Compound	Space group	System	Functional	Remark	Result	experiment
Nb2PdTe6	-	point defect Sn(Nb) in a sheet, 1 of 6 replaced	r2SCAN	doubtful	work function 4.9 eV	-
AlTi2BaO6	Cm, no. 8	-	HSE12	doubtful	calculated widest gap near the Fermi level 2.404 eV	-
GaTi2C MAX phase	P6_3/mmc, no. 194	-	vdW-DF3-opt2	-	density of states within about 0.4 eV of the Fermi level 0.394 states/eV per atom	-
AuZr3(110) slab	P4/mmm, no. 123	6.8-Å-thick slab	HSE06	-	calculated band gap 0.0 eV	bulk AuZr3 (Pm-3n): band gap = 0 eV (a metal, no gap)
Ba2Al	C2/m	(010) surface, 9.1 Å film	LDA	-	calculated band gap 0.0 eV	-
Si2CGe	Fmm2	-	LDA	-	density of states within about 0.2 eV of the Fermi level 0.065 states/eV per atom	-
ScNbO4	C2/c	(110) surface, 9.0 Å film	HSE06	-	calculated smallest direct gap 4.764 eV	bulk ScNbO4 (monoclinic wolframite-type, P2/c): band gap = 4.8 eV (powder, UV-vis diffuse reflectance)
SnPb4Se2Te3(100) slab	I4mm, no. 107	4.4-Å-thick slab	HSEsol	-	calculated smallest direct gap 1.796 eV	-
MnPdSrGe2	I-4m2, no. 119	-	PET-OMat-S (machine-learned potential)	without LO-TO splitting	highest zone-center phonon frequency 241 cm⁻¹	-
Y2RhZn6	P-3m1	-	PBEsol	-	density of states within about 0.2 eV of the Fermi level 0.591 states/eV per atom; shear modulus (Hill average) 25.47 GPa; Young's modulus (Hill average) 70.25 GPa; elastic constant C11 142.1 GPa; elastic constant C12 62.29 GPa; elastic constant C13 82.80 GPa	-
Pd3Ge(010) slab	Pnma, no. 62	11.6-Å-thick slab	r2SCAN	-	density of states within about 0.2 eV of the Fermi level 0.444 states/eV per atom	-
ordered Hf0.75Zr0.25N	P6_3/mmc, no. 194	-	SevenNet-0 (machine-learned potential)	-	formation energy -1.8 eV per atom	-
ordered Mg0.5Cd0.5S0.5Se0.5(110) slab	P4/mmm, no. 123	13.6-Å-thick slab	HSE06	-	surface energy 0.2 J/m²	-
InCaCl3	Cmcm, no. 63	point defect Hg(In), 1 of 6 replaced	rVV10	-	net spin moment of the cell 1 μB; largest spin moment on one atom 0.442 μB	-
Ga2Ti6C	P-62m, no. 189	-	r2SCAN	-	lattice constant a 6.942 Å; lattice constant c 3.177 Å	-
SnAg2(100) slab	I4/mmm, no. 139	7.3-Å-thick slab	HSE06	doubtful: it includes the strain energy of another functional's geometry	surface energy 0.7 J/m²	-